Simulation summary

According to GGA-PBEsol, CoAg (P-6m2) (-3.6% uniaxial strain along [11-20], other dimensions held) has a net magnetic moment of 0.83 μB/atom.
According to LDA, Cd1 O4 Pd1 Sr2 (No. 123) has a formation energy of -1.89 eV/atom.
At the optB88-vdW level, Hf2Au (I4/mmm) shows a density of states within about 0.2 eV of the Fermi level of 0.369 states/eV per atom and a mean Fermi velocity of 4.795 10⁵ m/s.
At the r²SCAN level, Ir1 Mn6 Pd1 (No. 187) (remark: doubtful: it includes the strain energy of another functional's geometry) shows a formation energy of 0.29 eV/atom.
At the PBE+D3(BJ) level, CuSnO2 (P4mm) (-2% uniaxial strain along [100]) shows a volume of 15.0 Å³/atom.
At the SevenNet-l3i5 (machine-learned potential) level, Ag1 As1 O3 (No. 160) shows a volume of 15.9 Å³/atom. Measurements on Ag1 As1 O3 (Pca21) find a volume of 13.57 Å³/atom (diffraction).
At the r2SCAN+rVV10 level, Si1 Te1 Zr1 (No. 129) (-2% uniaxial strain parallel to [110]) (remark: doubtful: it relaxed to a cell whose proportions differ from the given one's by over 8%) shows a lowest optical phonon at the zone centre (negative if imaginary) of 71.79 cm⁻¹.
At the r²SCAN level, Al2 C2 Hf3 Ti1 (No. 156) (ε_biax = +1.5% in the (101̄0) plane) shows a density of states within about 0.2 eV of the Fermi level of 0.303 states/eV per atom, an energy relative to the unstrained cell of 7.229 meV/atom and a mean in-plane stress, positive in tension of 4.706 GPa.
According to MACE-MPA-0+D3(BJ) (machine-learned potential), In2GaAlSe6 (P-6m2) has an elastic constant C44 of 25.62 GPa, a Poisson's ratio (Hill average) of 0.395, a longitudinal speed of sound in a polycrystal of 4.029 km/s, a transverse speed of sound in a polycrystal of 1.679 km/s and an elastic Debye temperature of 195.0 K.
According to LDA, ordered Si₂.₅Ge₀.₅C₂ (No. 44) has a formation energy of 0.02 eV/atom.
According to optB88-vdW, CsSrCl3 (Cm) (-0.75% uniaxial strain along [100]) (remark: doubtful) has a mean electron effective mass of 0.40 m_e.
At the mBJ level, pseudocubic CdIn₂Se₄ (ε_biax = +1% in the (001) plane) shows a computed band gap of 1.85 eV. When unstrained CdIn2Se4 (α, P-42m) is measured, the band gap is 1.51 eV (indirect, absorption edge).
At the EAM (force field) level, Co1 Cu5 Ni4 (No. 187) (10 GPa) shows a volume of 10.8 Å³/atom.
At the r²SCAN level, Pb2CoGe2O7 (P-421m) shows a largest spin moment on one atom of 2.650 μB.
At the PET-MAD-S 1.6+D3(BJ) (machine-learned potential) level, ordered Si₀.₅Ge₂.₅N₄ (No. 6) (ε_biax = +0.75% in the (001) plane) shows an energy relative to the unstrained cell of 1.513 meV/atom and a mean in-plane stress, positive in tension of 2.757 GPa.
According to GGA-PBE, Pb2Hg2SeTe3 (Cm) (-1.2% uniaxial strain along [010]) has a longest distance from Hg to its first shell of neighbours of 2.924 Å and a mean transverse strain of 0.362 %.
At the GGA-PBEsol level, Cd1 Co2 O3 (No. 156) (16 GPa) shows a lattice constant a of 3.146 Å, a lattice constant c of 7.815 Å, a density of 6.898 g/cm³, a mean distance to the nearest neighbour of 1.902 Å and a mean distance from the Cd site to its 4 nearest neighbours of 2.135 Å.
According to HSE06@PBE, Ag1 F6 Ga1 K2 (No. 225) has a computed smallest direct gap of 3.994 eV.
According to GGA-PBEsol, MgZnSc4O8 (F-43m) (-1.2% uniaxial strain along [001]) has a computed smallest direct gap of 3.527 eV.
According to r2SCAN+D3(BJ), F1 P1 Zn2 (No. 187) has a volume of 16.4 Å³/atom.
At the GGA-PBEsol level, Mo3 W4 (No. 107) shows a density of states within about 0.2 eV of the Fermi level of 0.791 states/eV per atom.
At the GGA-PBE level, As6 Ga1 In5 (No. 6) (ε_biax = -1.5% in the (010) plane) shows an energy relative to the unstrained cell of 4.022 meV/atom and a mean in-plane stress, positive in tension of -1.472 GPa.
At the GGA-PBE level, Co3 Ni2 Si10 (No. 71) (ε_biax = -1% in the (100) plane) shows a volume of 12.8 Å³/atom.
At the SevenNet-l3i5 (machine-learned potential) level, ZrO2 (P42/nmc) (-1.5% biaxial strain in the (001) plane, other dimensions held) shows an energy relative to the unstrained cell of 8.979 meV/atom and a mean in-plane stress, positive in tension of -8.253 GPa.
At the rev-vdW-DF2 level, tetradymite-type Sb₂SeTe₂ (No. 166) shows a volume of 30.8 Å³/atom. In the lab, it shows a volume of 30.32 Å³/atom (302 K, diffraction).
At the r2SCAN+D3(BJ) level, an atomically thin sheet of Hf4 S1 Se1 Te6 (remark: doubtful) shows a work function of 4.80 eV.
According to GGA-PBE, ordered Sn₀.₃₇₅Si₀.₁₂₅Ge₀.₅ (No. 156) has a lowest optical phonon at the zone centre (negative if imaginary) of 29.85 cm⁻¹.
According to GGA-PBEsol, Ba1 Ni2 Sb2 Ti1 (No. 160) (-1% uniaxial strain parallel to [0001]) has a lattice constant a of 4.271 Å, a lattice constant c of 24.90 Å, a density of 6.916 g/cm³, a mean distance to the nearest neighbour of 2.544 Å, a shortest distance from Ni to its first shell of neighbours of 2.245 Å and a longest distance from Ni to its first shell of neighbours of 2.608 Å.
At the LDA level, ordered Zr₀.₅Ti₀.₅O₂ (No. 119) (ε_biax = +1% in the (001) plane) (remark: doubtful) shows a hole mass (harmonic mean over directions) of 2.333 m_e.
At the MACE-MPA-0 (machine-learned potential) level, FeCo2Ni (Pmm2) shows a bulk modulus of 176 GPa.
At the GGA-PBE level, Al2 Ga1 (No. 164) shows a formation energy of 0.02 eV/atom.
At the GGA-PBEsol level, Al1 B2 Ga1 N4 (No. 8) (under biaxial strain of +2.4% in the (001) plane, other dimensions fixed) shows a mean electron effective mass of 0.62 m_e.